formula & space group & system & measured & theory & remark & result \\
\hline
CsZn4P3 & P4/mmm & - & volume 21.56 Å³/atom (200 K, diffraction) & r2SCAN meta-GGA & - & V/N 21.5 Å³ per atom \\
ordered Ba$_{0.5}$Ca$_{0.5}$CuZn & P$\bar{3}$m1 & - & - & PET-MAD-S 1.6 (machine-learned potential) & - & bulk modulus B$_{0}$ 45 GPa \\
Sc2O & P63mc & on the lattice of Sc2N & - & HSE06 hybrid DFT & - & D(E) averaged from about 0.2 eV below to about 0.2 eV above E$_{F}$ 0.681 states/eV per atom \\
AgCdAsS4 & I-4 & - & - & r2SCAN meta-GGA & - & ΔH$_{f}$ -0.32 eV/atom \\
Mg3Zn3GeO8 & C2/m & - & - & r2SCAN meta-GGA & - & total (electronic + ionic) dielectric constant 12.2 \\
Co$_{3}$Al$_{2}$Si & P4/mmm & - & - & HSE12 & doubtful & V/N 11.1 Å³ per atom \\
Cu$_{3}$Ge & Pm$\bar{3}$m & - & - & r2SCAN meta-GGA & - & V/N 12.4 Å³ per atom \\
Na$_{2}$MnO$_{2}$ & P$\bar{3}$m1 & - & - & DFT-LDA & - & D(E) averaged from about 0.2 eV below to about 0.2 eV above E$_{F}$ 0.535 states/eV per atom; degree of spin polarisation around E$_{F}$ 69.78 %; maximum site-projected spin moment 3.684 μB \\
CuAgS$_{4}$O$_{10}$ & P$\bar{1}$ & fixed CuAgSe$_{4}$O$_{10}$ cell & - & HSE06+D3(BJ) & - & maximum site-projected spin moment 0.705 μB \\
MoIr$_{2}$Cu & I4/mmm & - & - & HSE06 hybrid DFT & - & V/N 13.8 Å³ per atom \\
Bi$_{2}$CrAlO$_{6}$ & R3 & fixed Bi$_{2}$CrGaO$_{6}$ cell & - & r²SCAN+rVV10 & - & magnetization M 0.30 μB per atom \\
LaFCl$_{2}$ & C2/c & fixed TbFCl$_{2}$ cell & - & HSE06 hybrid DFT & - & calculated electronic band gap 6.50 eV \\
Ti$_{3}$CrN$_{4}$ & Pm$\bar{3}$m & - & - & HSE06 hybrid DFT & - & D(E) averaged from about 0.4 eV below to about 0.4 eV above E$_{F}$ 0.279 states/eV per atom; degree of spin polarisation around E$_{F}$ -4.43 %; maximum zone-centre phonon frequency ω$_{max}$ of the modelled cell 590.8 cm^-1; maximum site-projected spin moment 2.291 μB \\
SrPbWO6 & P312 & - & - & DFT (PBEsol) & without LO-TO splitting & top zone-centre optical mode 751 cm^-1 \\
HgMg$_{5}$S$_{3}$Se$_{3}$ & P3m1 & - & - & r²SCAN+D3(BJ) & - & V/N 24.5 Å³ per atom \\
RhSn & P2$_{1}$3 & - & - & r²SCAN+rVV10 & - & D(E) averaged from about 0.2 eV below to about 0.2 eV above E$_{F}$ 0.269 states/eV per atom \\
In$_{2}$TeS$_{4}$ & C2/m & - & - & r²SCAN+D3(BJ) & - & ΔH$_{f}$ -0.54 eV/atom \\
rhombohedral WS$_{2}$ & - & under an applied pressure of 2 GPa & WS2 (3R, R3m) at ambient pressure: optical gap 2.07 eV & rev-vdW-DF2 & - & calculated electronic band gap 0.85 eV \\
AuRh$_{3}$ & P$\bar{6}$m2 & - & - & r2SCAN meta-GGA & - & D(E) averaged from about 0.2 eV below to about 0.2 eV above E$_{F}$ 1.634 states/eV per atom; ⟨v$_{F}$⟩ 2.967 10⁵ m/s; orientationally averaged unscreened plasma frequency 5.954 eV; ω$_{p}$ (basal plane) 6.273 eV; c-axis Drude plasma frequency 5.258 eV; direction-averaged resistivity scaling figure of merit (ρ$_{0λ}$) 5.414 10⁻¹⁶ Ω m² \\
Fr$_{2}$AgAu$_{5}$S$_{4}$ & P$\bar{1}$ & - & - & PET-MAD-S 1.6 (machine-learned potential) & doubtful: it relaxed to a cell whose proportions differ from the given one's by over 8% & v$_{t}$ (polycrystal) 0.910 km/s; θ$_{D}$^el 96.02 K \\
Ca2Os2Ge2C & C2/m & +3.6% shear strain between [010] and [001] & - & HSE06 hybrid DFT & - & lowest zone-centre optic mode frequency (negative when imaginary) 107.5 cm^-1 \\
LiHg2TlSeS3 & Cm & - & - & r2SCAN meta-GGA & - & electron band mass 0.11 mₑ \\
MnFeNiGa & F-43m & - & saturation moment per atom 0.8625 μB (5 K, SQUID magnetometry) & PBEsol+SOC & - & magnetization M 1.01 μB per atom \\
GaSb2BP4 & Pm & - & - & HSE06 hybrid DFT & - & ΔH$_{f}$ -0.06 eV/atom \\
CoZnSi & P2$_{1}$/m & - & - & HSE06 hybrid DFT & - & lowest zone-centre optic mode frequency (negative when imaginary) 114.6 cm^-1 \\
NaOsF6 & R-3m & - & - & SevenNet-l3i5 (machine-learned potential) & - & V/N 14.4 Å³ per atom \\
NbSi2C3 & I-4m2 & - & - & MS1 & - & D(E) averaged from about 0.2 eV below to about 0.2 eV above E$_{F}$ 0.453 states/eV per atom \\
chalcopyrite ZnSnP$_{2}$ & I$\bar{4}$2d & under biaxial strain of -1% in the (001) plane & - & PET-OMat-S+D3(BJ) (machine-learned potential) & - & V/N 22.1 Å³ per atom \\
TiPt3 & I4/mmm & - & - & r2SCAN meta-GGA & without LO-TO splitting & top zone-centre optical mode 185 cm^-1 \\
ordered Zn$_{0.5}$Cd$_{0.5}$Se & P$\bar{4}$m2 & - & - & Stillinger-Weber (force field) & - & V/N 25.1 Å³ per atom \\
ordered Hf$_{0.5}$Zr$_{1.5}$CAs & P3m1 & - & - & r2SCAN meta-GGA & - & D(E) averaged from about 0.2 eV below to about 0.2 eV above E$_{F}$ 0.466 states/eV per atom \\
MgRuO4 & Pnc2 & - & - & optB88-vdW+U & - & calculated electronic band gap 0.00 eV \\